{"compound": "trigonal CoAl₅", "space_group": "P-3m1", "system": "Pb(Al) defect (site 2 of 3), on 1 of 20 sublattice sites", "method": "HSE", "remark": "doubtful: the run may have ended in a false, metastable or unconverged electronic or spin state", "DOS spin polarization near EF [%]": -8.85, "net spin magnetisation per cell [Bohr magnetons]": 4.067, "highest spin moment of any atom [Bohr magnetons]": 1.431}
{"compound": "monoclinic RaS₂", "space_group": "C2/c", "method": "HSE12s", "remark": "doubtful", "me* [mₑ]": 0.43}
{"compound": "orthorhombic CoNi₃Al₃", "space_group": "Imm2", "method": "EAM (force field)", "cell volume per atom [Å³/atom]": 11.7}
{"compound": "FeCo2Ga", "space_group": "Fm-3m", "system": "In substituting for Fe, 1 in 8", "method": "OFR2", "DOS within ~0.4 eV of EF [states/eV per atom]": 0.446, "DOS spin polarization near EF [%]": 7.36, "net spin magnetisation per cell [Bohr magnetons]": 35.44, "highest spin moment of any atom [Bohr magnetons]": 2.799}
{"compound": "PbBrI", "space_group": "P-62m", "method": "GGA-PBEsol", "cell volume per atom [Å³/atom]": 31.0}
{"compound": "monoclinic TiVO₃ (010) surface", "space_group": "P2₁/m", "system": "10.1 Å slab", "method": "r²SCAN", "remark": "doubtful", "ionization potential [eV]": 3.78}
{"compound": "La3In2Ga", "space_group": "P-3m1", "method": "r²SCAN", "cell length a [Å]": 5.506, "c lattice constant [Å]": 6.773, "calculated density [g/cm^3]": 6.686, "average nearest-neighbor distance ⟨dNN⟩ [Å]": 3.342, "min. internuclear distance [Å]": 3.338}
{"compound": "monoclinic ordered Cd₀.₁₂₅Zn₀.₈₇₅S", "space_group": "Pm", "system": "Al(Zn) defect (site 4 of 7), on 1 of 14 sublattice sites", "method": "r2SCAN+SOC", "remark": "doubtful: it includes the strain energy of another functional's geometry", "substitution energy [eV]": 1.29}
{"compound": "BaZn3P3", "space_group": "Pm-3n", "system": "neutral P vacancy, 28-atom cell", "method": "GGA-PBEsol", "DOS within ~0.4 eV of EF [states/eV per atom]": 0.214}
{"compound": "TiPtO4", "space_group": "I41md", "system": "N substituting for O (next to 2 Pt and 1 Ti), 1 in 24", "method": "r2SCAN+D3(BJ)-ATM", "net spin magnetisation per cell [Bohr magnetons]": 1, "highest spin moment of any atom [Bohr magnetons]": 0.629}
{"compound": "monoclinic Ba₂Ta₂O₇ (110) surface", "space_group": "C2/m", "system": "12.4 Å slab", "method": "GGA-PBEsol", "ionization potential [eV]": 6.14}
{"compound": "tetragonal KMnCl₃", "space_group": "I4/mcm", "system": "neutral v(Mn) defect, 30-atom simulation cell", "method": "GGA-PBEsol", "mean outward NN displacement Δr around the defect [Å]": 0.127, "largest host-atom relaxation distance [Å]": 0.489}
{"compound": "triclinic ordered CuGa₂S₃I₀.₅Br₀.₅", "space_group": "P1", "method": "GGA-PBEsol", "remark": "doubtful: it relaxed to a cell whose proportions differ from the given one's by over 8%", "me* [mₑ]": 0.20}
{"compound": "tetragonal Ni₆AgBi", "space_group": "P4/mmm", "method": "r²SCAN", "computed VBM–CBM gap [eV]": 0.00}
{"compound": "orthorhombic ordered ZnP₀.₅Sb₁.₅", "space_group": "Cmc2₁", "method": "PET-OMAD-S (machine-learned potential)", "cell volume per atom [Å³/atom]": 26.8}
{"compound": "super-Cmcm InSb", "system": "Si(In) defect (site 1 of 2), on 1 of 12 sublattice sites", "method": "WC", "DOS within ~0.4 eV of EF [states/eV per atom]": 0.420}
{"compound": "cubic V₆MoFe", "space_group": "Pm-3", "system": "neutral Va(Fe) defect, 32-atom cell, chemical potentials of the pure elements", "method": "GGA-PBEsol", "defect formation energy [eV]": 3.84}
{"compound": "tetragonal ordered Si₀.₅Ge₀.₅", "space_group": "P-4m2", "observed": "Si0.5Ge0.5 (alloy, amorphous): optical gap = 1.45 eV (film, hydrogenated a-Si,Ge:H, about 50 at.% Ge, glow discharge, Tauc plot)", "method": "GW (G₀W₀@r2SCAN)", "computed largest eigenvalue gap in the neighborhood of the Fermi level [eV]": 0.730, "computed energy gap between occupied and unoccupied states [eV]": 0.730}
{"compound": "trigonal Ti₄Nb₃Pt₂ (10-10) surface", "space_group": "P-3m1", "system": "7.7 Å slab", "method": "r2SCAN+SOC", "surface formation energy [J/m^2]": 2.53}
{"compound": "monoclinic Sr₂MnWO₆", "space_group": "P2₁/c", "observed": "a = 5.68, b = 5.672 Å (295 K, neutron powder diffraction, on the paper's own axes)", "method": "r²SCAN", "remark": "not the ground state", "cell length a [Å]": 5.668, "b-axis length [Å]": 5.676, "c lattice constant [Å]": 9.797}
{"compound": "rhombohedral CoO₈Cl₂", "space_group": "R-3", "system": "isolated sheet, 2-layer stack", "method": "r2SCAN+rVV10", "average nearest-neighbor distance ⟨dNN⟩ [Å]": 1.499, "vertical distance between the top and bottom atoms [Å]": 13.32, "average spacing between adjacent layers [Å]": 7.031}
{"compound": "fluorite-type PtSn₂", "space_group": "Fm-3m", "observed": "volume = 22.19 Å³/atom (diffraction)", "method": "r2SCAN+rVV10", "cell volume per atom [Å³/atom]": 22.4}
{"compound": "Cs2AuH5", "space_group": "I4mm", "method": "GGA-PBEsol", "cell volume per atom [Å³/atom]": 22.2}
{"compound": "VSn2Se6", "space_group": "R-3", "method": "LDA", "remark": "not the ground state; doubtful: it includes the strain energy of another functional's geometry", "ΔHf [eV/atom]": -0.40}